Calculated properties

We ran PBEsol on a (10-10)-oriented CrF3 surface (R-3c) (4.3 Å thick film) and found that its mean distance to the nearest neighbour is 1.853 Å, its distance between the film's outermost nuclei is 3.970 Å and its shortest distance between two atoms is 1.741 Å. We ran PBEsol on Cd replacing Al (Cd_Al) in rhombohedral BiAlO3 (site fraction 1/8) and found that its lattice constant a is 5.449 Å, its lattice constant c is 13.41 Å, its mean distance from the doped site to its 6 nearest neighbours is 2.223 Å and its change in volume per atom is 4.494 %. We ran PBEsol on a (100)-oriented Al3PAs2 surface (I-4m2) (7.9 Å thick film) and found that its surface energy is 0.9 J/m2. We ran r2SCAN on an isolated sheet of Ga2TeS (remark: doubtful) and found that its electron affinity is 4.3 eV. When Au replacing Cu (Au_Cu) in cubic KCuF3 (x_Au = 14.3%) is calculated with PBEsol, the lattice constant a is 4.052 Å, the mean distance from the doped site to its 6 nearest neighbours is 2.185 Å and the change in volume per atom is 4.374 %. We ran PET-OMat-S (machine-learned potential) on the (110) surface of AlCu (P4/mmm) (11.8 Å film) and found that its surface energy is 1.2 J/m2. When Pb3ZrTiSnO9 (Pm) is calculated with r2SCAN (remark: doubtful), the electron effective mass is 3.99 m_e. When the (100) surface of D022 TiAl3 (I4/mmm) (7.7 Å film) is calculated with MACE-MPA-0 (machine-learned potential), the surface energy is 1.7 J/m2. We ran optB88-vdW on a (11-20)-oriented alpha-LiGaO2 surface (R-3m) (8.7 Å thick film) and found that its ionization potential is 6.1 eV. When a neutral missing B atom (v_B) (site 1 of 3) in AlBN2 (Cm) (36-atom supercell, elemental reference states) is calculated with PBE+D3(BJ), the formation energy is 7.0 eV. We ran rev-vdW-DF2 on an isolated sheet of alpha-GeSe (4 monolayers) and found that its mean distance to the nearest neighbour is 2.574 Å, its height between the outermost atoms is 19.18 Å and its mean spacing of the layers is 5.516 Å. We ran PBE+D3 on a neutral missing Au atom (v_Au) (next to 7 In and 1 Sn) in Au2In3Sn (R3m) (24-atom supercell, elemental reference states) (remark: doubtful: it includes the strain energy of another functional's geometry) and found that its formation energy is 0.8 eV. When CaMg3F8 (Immm) is calculated with PBE, the mean electronic relative permittivity is 2.037 and the long-wavelength refractive index (mean over directions) is 1.427. We ran PET-OMAD-S+D3(BJ) (machine-learned potential) on an isolated sheet of MoSeTe (P6_3mc) (1-layer) and found that its formation energy is -0.3 eV/atom. We ran HSE06 on an isolated sheet of HfZrS4 and found that its ionization potential is 7.0 eV. We ran PBEsol on a (110)-oriented cubic BN surface (19.1 Å thick film) and found that its mean distance to the nearest neighbour is 1.541 Å, its distance between the film's outermost nuclei is 17.85 Å and its shortest distance between two atoms is 1.454 Å. When the (010) surface of Ta2O5 (Cmmm) (19.4 Å film) is calculated with PBE0@PBE, the ionization potential is 7.2 eV. When a neutral missing Se atom (v_Se) (site 1 of 3) in TaMoSSe3 (P3m1) (24-atom supercell, elemental reference states) is calculated with MACE-MPA-0 (machine-learned potential) (remark: doubtful: it includes the strain energy of another functional's geometry), the formation energy is 2.4 eV. When SnSi3O8 (C2/m) is calculated with PBE, the electron effective mass is 0.35 m_e. When the (010) surface of AgInS2 (Pna21) (8.2 Å film) is calculated with r²SCAN+rVV10, the theoretical smallest direct gap is 1.642 eV. In the lab, bulk AgInS2 (Pna21) shows a band gap of 1.98 eV (300 K, polarized electroreflectance). When a neutral missing Te atom (v_Te) (site 8 of 8) in NbW3Te8 (Pm) (supercell size: 24 atoms) is calculated with r²SCAN+D3(BJ), the density of states within about 0.4 eV of the Fermi level is 0.345 states/eV per atom. When ZrPtSi2 (Pmn2_1) is calculated with PBE, the lattice constant a is 4.097 Å, the lattice constant b is 5.821 Å, the lattice constant c is 5.347 Å, the density is 8.919 g/cm³, the mean distance to the nearest neighbour is 2.595 Å and the mean distance from Si to its 10 nearest neighbours is 2.687 Å. When a neutral S-on-Se antisite defect (S_Se) in Mo2S3Se (P3m1) (24-atom supercell, elemental reference states) is calculated with PET-OMat-S+D3(BJ) (machine-learned potential), the formation energy is -0.5 eV. When ZnLa2TiO6 (R-3) is calculated with PBE, the lattice constant a is 5.676 Å and the lattice constant c is 13.55 Å.